{"formula": "manganese aluminum", "sg": "Pm-3m, no. 221", "case": "+1% isotropic strain within the (111) plane", "xc": "PBEsol+DMFT", "largest lasting moment of a d shell in the paramagnet [μB]": 2.605, "largest instantaneous moment of a d shell [μB]": 2.994}
{"formula": "Pb3Zn2Te5", "sg": "I-4m2, no. 119", "xc": "DFT (PBEsol)", "volume [Å³/atom]": 37.6}
{"formula": "Be3Cd3SeTe5", "sg": "P3m1, no. 156", "xc": "DFT (PBEsol)", "energy of formation [eV/atom]": -0.29}
{"formula": "ordered AlP0.5As0.5", "sg": "P-4m2, no. 115", "case": "4 GPa", "xc": "PET-MAD-S 1.6+D3(BJ) (machine-learned potential)", "mean lattice thermal conductivity at 300 K [W/(m K)]": 73.16, "lattice thermal conductivity across the c axis at 300 K [W/(m K)]": 76.84, "lattice thermal conductivity along the c axis at 300 K [W/(m K)]": 65.78, "mean lattice thermal conductivity at 300 K with a single isotope of each element [W/(m K)]": 73.16}
{"formula": "RbBeBr3", "sg": "Cmc21", "xc": "DFT (PBEsol)", "hole mass (harmonic mean over directions) [m_e]": 1.452, "highest zone-centre vibration of the computed cell [cm⁻¹]": 543.6}
{"formula": "chalcostibite CuSbS2", "sg": "Pnma", "case": "-2.4% biaxial strain in the (001) plane", "xc": "HSE06 hybrid DFT", "remark": "without LO-TO splitting", "top optical phonon [cm-1]": 359, "expt.": "CuSbS2 (orthorhombic chalcostibite, Pnma): highest zone-centre phonon 332 cm⁻¹ (film, Raman spectroscopy)"}
{"formula": "Ta4AuC2S", "sg": "P-6m2, no. 187", "xc": "r2SCAN+D3(BJ)", "volume [Å³/atom]": 14.0}
{"formula": "LiAgAsCl6", "sg": "C2, no. 5", "xc": "r2SCAN meta-GGA", "energy of formation [eV/atom]": -0.95}
{"formula": "TiRuCoGa", "sg": "F-43m, no. 216", "xc": "WC", "density of states within about 0.2 eV of the Fermi level [states/eV per atom]": 0.143}
{"formula": "V6GeAs", "sg": "Pm-3", "xc": "DFT (PBEsol)", "lowest optical phonon at the zone centre (negative if imaginary) [cm⁻¹]": 152.3, "electron-phonon coupling constant λ": 0.694, "electrons' mean free path at 300 K [nm]": 1.790}
{"formula": "AuGa", "sg": "P-6m2, no. 187", "xc": "HSE12s", "density of states within about 0.2 eV of the Fermi level [states/eV per atom]": 0.238, "mean Fermi velocity [10⁵ m/s]": 13.56}
{"formula": "CsScSeTe", "sg": "R3m", "xc": "PET-MAD-S 1.6 (machine-learned potential)", "volume [Å³/atom]": 32.6}
{"formula": "GaAl5SbAs5", "sg": "P3m1, no. 156", "case": "-4.5% isotropic strain within the (0001) plane", "xc": "SevenNet-0 (machine-learned potential)", "remark": "without LO-TO splitting", "top optical phonon [cm-1]": 349}
{"formula": "Cd3Zn3SeTe5", "sg": "P3m1, no. 156", "case": "1.5 GPa", "xc": "SOGGA", "calculated band gap [eV]": 0.25}
{"formula": "ordered Hf0.5Zr0.5Ge", "sg": "R-3m, no. 166", "xc": "r2SCAN meta-GGA", "resistivity times mean free path, ρλ (in the basal plane) [10⁻¹⁶ Ω m²]": 37.84, "resistivity times mean free path, ρλ (along c) [10⁻¹⁶ Ω m²]": 35.98}
{"formula": "SrMgAgSn2", "sg": "I-4m2", "xc": "HSE03", "remark": "without LO-TO splitting", "top optical phonon [cm-1]": 232}
{"formula": "Ba4SeSH4", "sg": "Cmmm", "xc": "PET-OMat-S+D3(BJ) (machine-learned potential)", "energy of formation [eV/atom]": -1.16}
{"formula": "L12 Ni3Sn", "sg": "Pm-3m", "case": "+3% biaxial strain in the (001) plane, other dimensions held", "xc": "r2SCAN meta-GGA", "lowest optical phonon at the zone centre (negative if imaginary) [cm⁻¹]": 123.4}
{"formula": "SrYGa4", "sg": "I-4m2, no. 119", "xc": "OFR2", "energy of formation [eV/atom]": -0.60}
{"formula": "hexagonal close-packed nickel", "case": "under +1.5% shear between [1-100] and [11-20]", "xc": "r2SCAN+SOC", "net moment [μB/atom]": 0.68, "expt.": "unstrained Ni (Fm-3m): saturation moment per atom 0.606 μB (at absolute zero)"}
{"formula": "IrNiGeSi", "sg": "Pmc2_1, no. 26", "xc": "r2SCAN+rVV10", "energy of formation [eV/atom]": -0.42}
{"formula": "silicon(IV) oxide", "sg": "C2, no. 5", "case": "-0.75% [100] uniaxial strain", "xc": "r2SCAN meta-GGA", "remark": "without LO-TO splitting", "top optical phonon [cm-1]": 1209, "expt.": "unstrained SiO2 (P42/mnm): highest zone-centre phonon 966.2 cm⁻¹ (Raman)"}
{"formula": "AlIn2Se2O2", "sg": "C2/m, no. 12", "xc": "DFT (PBEsol)", "density of states within about 0.2 eV of the Fermi level [states/eV per atom]": 0.272}
{"formula": "NaSrSb", "sg": "F-43m, no. 216", "xc": "TM", "remark": "doubtful", "hole mass (harmonic mean over directions) [m_e]": 3.212}
{"formula": "Hf3C2O", "sg": "P-3m1", "xc": "r2SCAN meta-GGA", "volume [Å³/atom]": 12.4}
{"formula": "Hf2TiRu3Fe3Si3", "sg": "Imm2, no. 44", "xc": "r2SCAN meta-GGA", "hole mass (harmonic mean over directions) [m_e]": 0.278}
{"formula": "Ir5Pt3", "sg": "P4/mmm, no. 123", "case": "7.5 GPa", "xc": "r2SCAN meta-GGA", "remark": "without LO-TO splitting", "top optical phonon [cm-1]": 207}
{"formula": "CaAuSi", "sg": "P-6m2, no. 187", "case": "keeping the SrAuSi lattice", "xc": "r2SCAN meta-GGA", "resistivity times mean free path, ρλ (in the basal plane) [10⁻¹⁶ Ω m²]": 12.31, "resistivity times mean free path, ρλ (along c) [10⁻¹⁶ Ω m²]": 27.80}
{"formula": "Ni2Al", "sg": "Cmc2_1, no. 36", "case": "5 GPa", "xc": "r2SCAN meta-GGA", "lowest optical phonon at the zone centre (negative if imaginary) [cm⁻¹]": 80.99}
{"formula": "MgTl2SiSe4", "sg": "I-42m, no. 121", "xc": "HSE06 hybrid DFT", "density [g/cm³]": 5.916, "mean distance to the nearest neighbour [Å]": 2.579, "lattice constant a [Å]": 8.151, "lattice constant c [Å]": 6.566, "mean distance from the Se site to its 2 nearest neighbours [Å]": 2.450}
{"formula": "CuGaSiSe4", "sg": "I-4, no. 82", "xc": "TASK", "hole mass (harmonic mean over directions) [m_e]": 0.581}
{"formula": "CoO2", "sg": "R-3m", "xc": "vdW-DF2", "net moment [μB/atom]": 0.29}